{"formula": "S3Se7Sn5", "sg": "P3m1", "case": "(0001) in-plane biaxial strain of -3%", "xc": "rev-vdW-DF2", "volume [Å³ per atom]": 24.5}
{"formula": "zirconium nitride (ZrN)", "sg": "Fm-3m", "case": "in the unit cell of InN", "lab value": "unstrained ZrN (NaCl type, Fm-3m): shear modulus = 159 GPa; unstrained ZrN (fcc, Fm-3m): Young's modulus = 510 GPa; unstrained ZrN (rock salt, Fm-3m): C11 = 471 GPa, C12 = 88 GPa", "xc": "PBE", "density of states within about 0.2 eV of the Fermi level [states/eV per atom]": 0.368, "mean Fermi velocity [10⁵ m/s]": 9.465, "shear modulus (Hill average) [GPa]": 125.2, "Young's modulus (Hill average) [GPa]": 306.4, "elastic constant C11 [GPa]": 382.1, "elastic constant C12 [GPa]": 85.60}
{"formula": "silicon carbide (SiC)", "sg": "P63/mmc", "xc": "PET-MAD-S 1.6 (machine-learned potential)", "energy relative to the wurtzite structure [meV/atom]": 876.5}
{"formula": "Co3Pt", "sg": "Pm-3m", "case": "pressure: 5 GPa", "xc": "LDA", "density of states within about 0.2 eV of the Fermi level [states/eV per atom]": 1.283, "mean Fermi velocity [10⁵ m/s]": 3.229, "spin polarisation near the Fermi level [%]": -51.11, "largest spin moment on one atom [μB]": 1.639}
{"formula": "AlN8Sc7", "sg": "C2/m", "xc": "r2SCAN", "hole mass (harmonic mean over directions) [m_e]": 0.382}
{"formula": "Cu2InO4Sc", "sg": "P-3m1", "case": "(0001) in-plane biaxial strain of -1%", "xc": "MACE-MPA-0 (machine-learned potential)", "volume [Å³ per atom]": 13.5}
{"formula": "Ag5Au3Sb4", "sg": "Pmm2", "xc": "PBEsol", "density [g/cm³]": 11.37, "mean distance to the nearest neighbour [Å]": 2.913, "lattice constant a [Å]": 4.106, "lattice constant b [Å]": 4.317, "lattice constant c [Å]": 13.32, "mean distance from the Au site to its first shell of neighbours [Å]": 3.008}
{"formula": "As2S2SnTe2", "sg": "I-4m2", "case": "in the unit cell of SnSb2S2Te2", "xc": "AM05", "density of states within about 0.2 eV of the Fermi level [states/eV per atom]": 0.634}
{"formula": "LaYCr2O6", "sg": "R3", "case": "at 5 GPa", "xc": "r2SCAN", "magnetic moment [μB per atom]": 0.00}
{"formula": "Cd2Te3Zn", "sg": "Cm", "case": "ε_[001] = +1%, uniaxial", "xc": "PBE", "volume [Å³ per atom]": 34.1}
{"formula": "rutile germanium dioxide", "case": "ε_[110] = +1.5%, uniaxial", "lab value": "unstrained GeO2 (rutile, P42/mnm): band gap = 4.68 eV (10 K, optical absorption)", "xc": "GW (G0W0 from LDA)", "calculated band gap [eV]": 3.04}
{"formula": "Al2BaMg2", "sg": "Cm", "xc": "PBE", "volume [Å³ per atom]": 27.8}
{"formula": "Mn3P3Zr2", "sg": "Ama2", "xc": "PBE", "magnetic moment [μB per atom]": 0.00}
{"formula": "Ag3Ni3Sn2", "sg": "Pmm2", "xc": "PBEsol", "density [g/cm³]": 10.02, "mean distance to the nearest neighbour [Å]": 2.661, "lattice constant a [Å]": 4.412, "lattice constant b [Å]": 5.613, "lattice constant c [Å]": 4.933, "mean distance from the Ag site to its 12 nearest neighbours [Å]": 2.807}
{"formula": "C2O6Sn", "sg": "C2", "xc": "SevenNet-l3i5 (machine-learned potential)", "volume [Å³ per atom]": 10.4}
{"formula": "ClF2Na3", "sg": "Immm", "case": "ordered variant in Immm", "xc": "PET-MAD-S 1.6 (machine-learned potential)", "volume [Å³ per atom]": 15.6}